First-principles data

Sc₄Te₃Se (space group C2/m, monoclinic) / r2SCAN / energy of formation: -1.42 eV per atom
Na₂PbGeCl₆ (space group R3, rhombohedral) / PBEsol / elastic constant C33: 27.43 GPa / elastic constant C44: 8.98 GPa / highest zone-centre vibration of the computed cell: 240.3 cm⁻¹ / Poisson's ratio (Hill average): 0.354 / longitudinal speed of sound in a polycrystal: 2.883 km/s / transverse speed of sound in a polycrystal: 1.371 km/s
Y6BiP2Te3 (space group P-1), neutral H interstitial, 36-atom cell, from the pure elements / PBEsol / defect formation energy: 0.05 eV
fergusonite LaNbO₄ / r2SCAN / computed band gap: 4.32 eV [observed: band gap = 4.35 eV (monoclinic fergusonite, powder, UV-vis diffuse reflectance)]